Simulation summary

Ca2Li2MgO4 (R-3m, rhombohedral); HSE06; calculated minimum direct band gap: 5.78 eV
GeHf2O6 (C2/c, monoclinic); HSE06; calculated minimum direct band gap: 5.73 eV; calculated Eg (with SOC): 5.60 eV; mass density: 8.95 g/cm^3; ΔE vs. competing phases: 36 meV/atom
CaLuO4Sc (Pmc21, orthorhombic); HSE06; calculated minimum direct band gap: 5.33 eV
Ba2BiNpO6 (C2/m, monoclinic); HSE06; calculated minimum direct band gap: 3.04 eV
InLuMg2Te5 (P3m1, trigonal); HSE06; calculated minimum direct band gap: 1.18 eV
Ga2GeN4Zn (P-42m, tetragonal); r2SCANh; calculated minimum direct band gap: 2.55 eV; mass density: 6.16 g/cm^3; ΔE vs. competing phases: 33 meV/atom [observed: Ga2GeN4Zn (alloy, P63mc): band gap 3.02 eV]
AgBiS2 (R-3m); HSE06; calculated minimum direct band gap: 1.83 eV
Lu2O5RbSc (P-6m2, hexagonal); HSE06; calculated minimum direct band gap: 4.96 eV